First-principles data

* monoclinic Mg2Zn2S2SeTe (Pm), superlattice, 1/1 stacking: DFT-PBE theoretical electronic band gap 1.0 eV
* trigonal AlBN2 (P3m1): LDA (VWN) theoretical electronic band gap 4.1 eV
* vacancy-ordered double perovskite Cs2SnBr6 (Fm-3m): WC theoretical electronic band gap 1.4 eV
* tetragonal HfTiO4 (I-4m2), superlattice, 1/1 stacking: GW (G0W0 from PBEsol) theoretical electronic band gap 4.2 eV [expt.: HfTiO4 (orthorhombic, Pbcn): optical gap = 3.42 eV (film, annealed, indirect allowed transition, XPS Hf:Ti 0.38:0.62, optical absorption)]
* tetragonal Ba2TeSe (P4/nmm), superlattice, 4/4 stacking: r²SCANh theoretical electronic band gap 2.3 eV
* half-Heusler ZrPdSn: DFT-PBEsol (remark: doubtful) theoretical electronic band gap 0.5 eV
* CsSnBrI2 perovskite (P4/mmm): LAK theoretical electronic band gap 0.3 eV [expt.: CsSnBrI2 (phase not stated): optical gap = 1.37 eV (Tauc plot)]
* tetragonal AlPS2Se2 (P-4): DFT-HSE06 theoretical electronic band gap 2.6 eV
* antiperovskite CdCNi3 (Pm-3m): optB88-vdW theoretical electronic band gap 0.0 eV [expt.: band gap = 0 eV (cubic anti-perovskite, a metal, no gap)]
* MoSSe, sheet, two layers, turned 180°, S over Mo: PBE+D3(BJ) theoretical electronic band gap 0.9 eV
* Bi2S3, atomically thin sheet, bilayer, parallel stacking, S over S: HSE06@PBE theoretical electronic band gap 1.6 eV
* KTlPb2I6 (Amm2), 1 + 1 superlattice: HSE06@PBE theoretical electronic band gap 2.9 eV
* Ni4Co (I4/m): WC theoretical electronic band gap 0.0 eV
* orthorhombic TiSnO4 (Cmmm), superlattice, 1/1 stacking: GW (G0W0 from LDA) theoretical electronic band gap 3.4 eV
* BiSbSe2Te, sheet, two layers, turned 180°, Se over Te: PBE0@PBE theoretical electronic band gap 1.6 eV
* tetragonal SnSiO4 (I-4): mBJ theoretical electronic band gap 5.4 eV
* trigonal Mo2SSeTe2 (P3m1): RPBE theoretical electronic band gap 0.4 eV
* tetragonal FePdPt2 (P4/mmm): WC theoretical electronic band gap 0.0 eV
* orthorhombic SbAsS2I2 (Pmc21), superlattice, 2/2 stacking: PBE0@PBE theoretical electronic band gap 2.8 eV
* SnSb2Te4, sheet, two layers, turned 180°, Te over Sb: HSE06@PBE theoretical electronic band gap 0.6 eV
* orthorhombic K2PtSeS (Pmmn), superlattice, 2/2 stacking: HSE06@PBE theoretical electronic band gap 2.1 eV
* C, atomically thin sheet, bilayer, 0° twist, C at the hollow site: WC theoretical electronic band gap 0.0 eV
* trigonal Ge4S4Se3Te (P3m1): DFT (LDA) theoretical electronic band gap 0.0 eV
* Cu2ClBr (Pmc21): DFT (LDA) theoretical electronic band gap 0.5 eV
* tetragonal Ba2ZrTiO6 (P4/mmm), superlattice, 1/1 stacking: GW (G0W0 from PBE) theoretical electronic band gap 3.4 eV [expt.: Ba2ZrTiO6 (alloy, Pm-3m): band gap = 3.3 eV (diffuse reflectance)]
* GeSSe, atomically thin sheet: DFT-PBE (remark: doubtful: the gap is so narrow that the bands may be crossed or inverted) theoretical electronic band gap 0.1 eV
* trigonal SnSTe (P3m1): DFT (LDA) theoretical electronic band gap 0.0 eV
* ideal β-cristobalite GeO2 (Fd-3m): GLLB-SC theoretical electronic band gap 5.6 eV [expt.: GeO2 (rutile, P42/mnm): band gap = 4.68 eV (10 K, optical absorption)]
* monoclinic Sc2NbVSi4 (Pm), superlattice, 1/1 stacking: optB88-vdW theoretical electronic band gap 0.0 eV
* trigonal Zn2SeTe (P3m1): HSEsol theoretical electronic band gap 1.4 eV [expt.: ZnSe0.5Te0.5 (alloy, F-43m): band gap = 2.12 eV]
* tetragonal Al2AsP (P-4m2), superlattice, 3/3 stacking: DFT-PBEsol theoretical electronic band gap 1.2 eV
* hexagonal WAl5 (P6322): LAK theoretical electronic band gap 0.0 eV